Computed values

r²SCAN predicts that SnZrO3 (P4mm, No. 99) (uniaxial strain ε = -1% along [110]) has a calculated smallest valence-to-conduction band gap at the same k-point of 2.443 eV. TM gives Lu4Sn3GeO14 (R-3m, No. 166) a calculated smallest valence-to-conduction band gap at the same k-point of 3.010 eV. HSE gives LiSb3O4Br2 (Amm2, No. 38) (+1% (100) biaxial strain) a calculated smallest valence-to-conduction band gap at the same k-point of 3.404 eV, an orientationally averaged effective hole mass (harmonic average) of 0.909 m_e, an E(ε) − E(0) of 1.279 meV atom⁻¹ and a ⟨σ_∥⟩ (tension positive) of 1.129 GPa. DD-RSH-CAM predicts that MoH3F3 (R3m, No. 160) (at 4 gigapascals) has a calculated smallest valence-to-conduction band gap at the same k-point of 6.202 eV. vdW-DF-C09 gives Ag2TeCl6 (R-3) (+1% biaxial strain in the (11-20) plane) a calculated smallest valence-to-conduction band gap at the same k-point of 2.445 eV. HSE06+D3 predicts that C7H7IN2S (P-1, No. 2) (at 2 gigapascals) has a calculated smallest valence-to-conduction band gap at the same k-point of 4.046 eV. Measurements on Sr2SiS4 (monoclinic P21/m) find a band gap of 4.35 eV (powder, diffuse reflectance). GGA-PBEsol predicts that Sr2SiS4 (Ama2, No. 40) has a calculated smallest valence-to-conduction band gap at the same k-point of 3.259 eV. HSE gives Na4TaNb3N8 (P-4, No. 81) a calculated smallest valence-to-conduction band gap at the same k-point of 3.428 eV and a median optical transition energy of 6.279 eV. HSE predicts that Rb4ZrTiBi4 (I222, No. 23) has a calculated smallest valence-to-conduction band gap at the same k-point of 0.651 eV, a polycrystalline shear modulus in the Voigt-Reuss-Hill approximation of 5.95 GPa, a modulus of elasticity (Hill average) of 15.77 GPa, a Voigt-Reuss-Hill Poisson ratio ν_VRH of 0.325, a longitudinal sound speed in the polycrystalline material of 2.160 km/s and a transverse acoustic velocity v_T in polycrystalline form of 1.101 km/s. HSE12 gives MgGa2GeN4 (Pmm2, No. 25) a calculated smallest valence-to-conduction band gap at the same k-point of 2.750 eV. HSE gives Bi2Si3O9 (P6_3/m, No. 176) (+1.5% (10-10) biaxial strain) a calculated smallest valence-to-conduction band gap at the same k-point of 5.097 eV. HSEsol gives ordered GeTe0.5S1.5 (C2, No. 5) (uniaxial strain ε = +0.5% along [010]) a calculated smallest valence-to-conduction band gap at the same k-point of 2.689 eV and a median optical transition energy of 5.966 eV. As measured, unstrained Cu2ZnGeSe4 (I-4) has a band gap of 1.38 eV (powder, diffuse reflectance). HSE gives wurtzite-stannite Cu2ZnGeSe4 (-0.8% (100) biaxial strain) a calculated smallest valence-to-conduction band gap at the same k-point of 1.007 eV. SCAN0 predicts that AlBrI2 (P-1) (at 2 GPa) has a calculated smallest valence-to-conduction band gap at the same k-point of 4.843 eV. Experiment gives AgNbO3 (Pbcm) an optical gap of 2.8 eV (roughly, at an unstated temperature, by optical absorption, on a polycrystal). GGA-PBEsol predicts that AgNbO3 (C2/m, No. 12) has a calculated smallest valence-to-conduction band gap at the same k-point of 1.700 eV. DD-r²SCANH gives SbGaCl6 (R-3, No. 148) a calculated smallest valence-to-conduction band gap at the same k-point of 3.714 eV.